crystal	space group	case	theory	remark	calculated G0W0 band gap [eV]	experiment
Ba₃Li₃O₉ScSm₂	C2/c	-	G0W0@r2SCAN	4f levels left out	5.07	-
Cd₁₀F₄O₄P₂S₉	P4̄	-	G0W0@r2SCAN	-	2.58	-
HLu₂O₄SeY	R3̄m	-	G0W0@r2SCAN	-	3.74	-
strontium metasilicate (SrSiO₃)	P2₁2₁2₁	-	G0W0@r2SCAN	-	7.96	-
ordered W₀.₅Mo₀.₅O₃	Pmn2₁	-	G0W0@r2SCAN	-	3.00	-
B₆Ba₆CaO₁₈Zr	R3̄	-	G0W0@r2SCAN	-	7.13	-
ordered GeSe₁.₅S₀.₅	I2₁2₁2₁	-	G0W0@r2SCAN	-	2.07	-
InNO₄	P2₁/c	-	G0W0@r2SCAN	-	4.84	-
AlNO₆Si₂Sr₂	P4̄2₁m	-	G0W0@r2SCAN	-	6.76	-
Ba₄Na₂O₅	R3̄m	-	G0W0@r2SCAN	-	4.59	-
lithium hexafluoroniobate (LiNbF₆)	R3̄	atoms: as cut	G0W0@r2SCAN	-	9.77	-
Ti2Sn2WMoO14	P-1	-	G0W0@r2SCAN	-	3.30	-
V2W2O11	P-1	-	G0W0@r2SCAN	-	2.34	-
ordered Mg₀.₅Zn₀.₅O	Cmmm	-	G0W0@r2SCAN	-	4.65	Mg0.5Zn0.5O (alloy, P63mc): band gap 4.5 eV (film)
BiScO4	P2/c	-	G0W0@r2SCAN	-	2.75	-
magnesium acetylide (MgC₂)	P4₂/mnm	-	G0W0@r2SCAN	-	4.75	-
Ra2Ba2O(O2)3	Pmma	-	G0W0@r2SCAN	-	4.75	-
TiNb2MoO10	P21/m	-	G0W0@r2SCAN	-	3.61	-
Al₅CsSb₄Te₂	I4̄m2	-	G0W0@r2SCAN	-	2.12	-
BiCaNa₃O₅	C2/m	against: water	G0W0@r2SCAN	-	3.65	-
BaGeN₂	Cmce	against: water	G0W0@r2SCAN	-	3.70	-
Rb3Al2AsSe3	Pnma	-	G0W0@r2SCAN	-	3.29	-
Mo₂O₁₁Ta₂	C2/m	-	G0W0@r2SCAN	-	3.04	-
HN₂O₂PRa₂	Pnma	-	G0W0@r2SCAN	-	5.06	-